{"formula": "Sn2SeTe", "sg": "P21/m", "xc": "r2SCAN+rVV10", "density ρ [g/cm3]": 6.178, "average nearest-neighbor distance ⟨d_NN⟩ [angstrom]": 2.835, "unit cell dimension a [angstrom]": 9.321, "lattice parameter b [angstrom]": 4.282, "c-axis lattice parameter [angstrom]": 12.83, "angle β between the conventional lattice vectors a and c [°]": 111.3}
{"formula": "Ta2CoCu", "sg": "P4/mmm, #123", "xc": "PBEsol", "density ρ [g/cm3]": 14.38, "average nearest-neighbor distance ⟨d_NN⟩ [angstrom]": 2.688, "unit cell dimension a [angstrom]": 3.870, "c-axis lattice parameter [angstrom]": 3.733, "average of the 8 shortest interatomic distances from the Ta site [angstrom]": 2.688}
{"formula": "cubic PbZrO3", "sg": "Pm-3m", "case": "started as Pmmm", "xc": "PBE", "density ρ [g/cm3]": 7.892, "average nearest-neighbor distance ⟨d_NN⟩ [angstrom]": 2.262, "unit cell dimension a [angstrom]": 4.177, "d_min(Pb–any atom) [angstrom]": 2.954, "experiment": "density = 7.9826 g/cm³ (cubic perovskite, 520 K, X-ray density from lattice constant), a = 4.161 Å (cubic perovskite, 520 K)"}
{"formula": "Ni2Co5Pt3", "sg": "P3m1", "xc": "PBEsol", "density ρ [g/cm3]": 13.63, "average nearest-neighbor distance ⟨d_NN⟩ [angstrom]": 2.472, "unit cell dimension a [angstrom]": 2.602, "c-axis lattice parameter [angstrom]": 20.72, "average of the 12 shortest interatomic distances from the Ni site [angstrom]": 2.524}
{"formula": "TaSi4CGe4", "sg": "R3m", "xc": "PBE", "density ρ [g/cm3]": 4.997, "average nearest-neighbor distance ⟨d_NN⟩ [angstrom]": 2.283, "unit cell dimension a [angstrom]": 3.834, "c-axis lattice parameter [angstrom]": 46.66, "mean distance between the Ta site and its first-shell neighbors [angstrom]": 1.993}
{"formula": "BaCo2As2", "sg": "I4/mmm, #139", "xc": "PBEsol", "density ρ [g/cm3]": 7.082, "average nearest-neighbor distance ⟨d_NN⟩ [angstrom]": 2.513, "unit cell dimension a [angstrom]": 3.886, "c-axis lattice parameter [angstrom]": 12.58, "average of the 22 shortest interatomic distances from the Ba site [angstrom]": 3.665, "experiment": "a = 3.957, c = 12.67 Å (ThCr2Si2-type body-centred tetragonal, diffraction)"}
{"formula": "ZrSn3O8", "sg": "I-42m, #121", "xc": "PBEsol", "density ρ [g/cm3]": 6.981, "average nearest-neighbor distance ⟨d_NN⟩ [angstrom]": 2.024, "unit cell dimension a [angstrom]": 5.051, "c-axis lattice parameter [angstrom]": 10.73}
{"formula": "LiAg2Pb", "sg": "Fm-3m", "xc": "PBE", "density ρ [g/cm3]": 8.775, "average nearest-neighbor distance ⟨d_NN⟩ [angstrom]": 2.978, "unit cell dimension a [angstrom]": 6.878, "average of the 8 shortest interatomic distances from the Pb site [angstrom]": 2.978}
{"formula": "Fe2SSe", "sg": "C222", "xc": "PBE", "density ρ [g/cm3]": 4.895, "average nearest-neighbor distance ⟨d_NN⟩ [angstrom]": 2.270, "unit cell dimension a [angstrom]": 5.386, "lattice parameter b [angstrom]": 5.455, "c-axis lattice parameter [angstrom]": 5.143, "average of the 4 shortest interatomic distances from the Fe site [angstrom]": 2.311}
{"formula": "HYO2", "sg": "Pmn21", "xc": "PBE", "density ρ [g/cm3]": 4.311, "average nearest-neighbor distance ⟨d_NN⟩ [angstrom]": 1.485, "unit cell dimension a [angstrom]": 3.508, "lattice parameter b [angstrom]": 4.873, "c-axis lattice parameter [angstrom]": 5.494, "average of the 6 shortest interatomic distances from the Y site [angstrom]": 2.309}
{"formula": "LaPd2Si3", "sg": "P6/mmm, #191", "xc": "PBEsol", "density ρ [g/cm3]": 7.139, "average nearest-neighbor distance ⟨d_NN⟩ [angstrom]": 2.653, "unit cell dimension a [angstrom]": 5.341, "c-axis lattice parameter [angstrom]": 4.105, "average of the 8 shortest interatomic distances from the Si site [angstrom]": 2.619}
{"formula": "VTaNb2N4", "sg": "P4/mmm, #123", "xc": "PBEsol", "density ρ [g/cm3]": 9.740, "average nearest-neighbor distance ⟨d_NN⟩ [angstrom]": 2.105, "unit cell dimension a [angstrom]": 3.063, "c-axis lattice parameter [angstrom]": 8.609, "average of the 6 shortest interatomic distances from the V site [angstrom]": 2.144}
{"formula": "Ga", "sg": "I-43d, #220", "case": "-1.5% axial strain in the [110] direction", "xc": "PBE", "density ρ [g/cm3]": 6.116, "average nearest-neighbor distance ⟨d_NN⟩ [angstrom]": 2.832, "d_min(Ga–first shell) [angstrom]": 2.827, "maximum distance from Ga to its first-shell neighbors [angstrom]": 2.882, "strain averaged over the two transverse directions [%]": 0.753, "experiment": "unstrained Ga (complex, Cmce): density = 5.91 g/cm³ (298 K)"}
{"formula": "Si6O", "sg": "P-31c, #163", "xc": "PBEsol", "density ρ [g/cm3]": 3.362, "average nearest-neighbor distance ⟨d_NN⟩ [angstrom]": 2.257, "unit cell dimension a [angstrom]": 5.009, "c-axis lattice parameter [angstrom]": 8.387, "mean distance between the Si site and its first-shell neighbors [angstrom]": 2.257}
{"formula": "rutile TaO2", "xc": "r²SCAN", "density ρ [g/cm3]": 10.02, "average nearest-neighbor distance ⟨d_NN⟩ [angstrom]": 2.001, "unit cell dimension a [angstrom]": 4.974, "c-axis lattice parameter [angstrom]": 2.852, "average of the 6 shortest interatomic distances from the Ta site [angstrom]": 2.055, "experiment": "density = 10 g/cm³ (tetragonal, 298 K), a = 4.709, c = 3.065 Å (tetragonal)"}
{"formula": "Ga3NPAs", "sg": "P3m1, #156", "xc": "r²SCAN", "density ρ [g/cm3]": 5.079, "average nearest-neighbor distance ⟨d_NN⟩ [angstrom]": 2.186, "unit cell dimension a [angstrom]": 3.703, "c-axis lattice parameter [angstrom]": 18.11, "mean distance between the Ga site and its first-shell neighbors [angstrom]": 2.262}
{"formula": "Cu2GaTlS4", "sg": "I-4, #82", "xc": "PBE", "density ρ [g/cm3]": 5.217, "average nearest-neighbor distance ⟨d_NN⟩ [angstrom]": 2.356, "unit cell dimension a [angstrom]": 5.514, "c-axis lattice parameter [angstrom]": 11.08, "average of the 4 shortest interatomic distances from the Tl site [angstrom]": 2.600}
{"formula": "HfZrNb2O8", "sg": "C222", "xc": "r²SCAN", "density ρ [g/cm3]": 5.920, "average nearest-neighbor distance ⟨d_NN⟩ [angstrom]": 2.044, "unit cell dimension a [angstrom]": 5.639, "lattice parameter b [angstrom]": 10.29, "c-axis lattice parameter [angstrom]": 5.641, "average of the 6 shortest interatomic distances from the Nb site [angstrom]": 2.051}
{"formula": "TiSe", "sg": "P63/mmc, #194", "xc": "PBEsol", "density ρ [g/cm3]": 6.381, "average nearest-neighbor distance ⟨d_NN⟩ [angstrom]": 2.572, "unit cell dimension a [angstrom]": 3.358, "c-axis lattice parameter [angstrom]": 6.760, "average of the 6 shortest interatomic distances from the Se site [angstrom]": 2.572, "experiment": "a = 3.56, c = 6.22 Å (NiAs type (B8))"}
{"formula": "ordered MgS0.25Se0.75", "sg": "Cm, #8", "case": "Cm-type order, 42% pairs of dissimilar atoms", "xc": "PBEsol", "density ρ [g/cm3]": 3.018, "average nearest-neighbor distance ⟨d_NN⟩ [angstrom]": 2.511}
{"formula": "Ta2Ti2CN3", "sg": "Pmm2", "xc": "PBE", "density ρ [g/cm3]": 10.24, "average nearest-neighbor distance ⟨d_NN⟩ [angstrom]": 2.150, "unit cell dimension a [angstrom]": 3.080, "lattice parameter b [angstrom]": 4.360, "c-axis lattice parameter [angstrom]": 6.175, "average of the 6 shortest interatomic distances from the Ta site [angstrom]": 2.197}
{"formula": "fcc CrH2", "xc": "PBE", "remark": "not the ground state", "density ρ [g/cm3]": 5.162, "average nearest-neighbor distance ⟨d_NN⟩ [angstrom]": 1.780, "unit cell dimension a [angstrom]": 4.111, "average of the 8 shortest interatomic distances from the Cr site [angstrom]": 1.780}
{"formula": "PdZn", "sg": "R-3m, #166", "xc": "LDA", "density ρ [g/cm3]": 10.35, "average nearest-neighbor distance ⟨d_NN⟩ [angstrom]": 2.572, "unit cell dimension a [angstrom]": 2.831, "c-axis lattice parameter [angstrom]": 11.92, "average of the 12 shortest interatomic distances from the Pd site [angstrom]": 2.702}
{"formula": "Ti3AlN4", "sg": "C2/m, #12", "xc": "PBE", "density ρ [g/cm3]": 5.034, "average nearest-neighbor distance ⟨d_NN⟩ [angstrom]": 2.064, "unit cell dimension a [angstrom]": 9.902, "lattice parameter b [angstrom]": 2.957, "c-axis lattice parameter [angstrom]": 5.179, "angle β between the conventional lattice vectors a and c [°]": 99.61}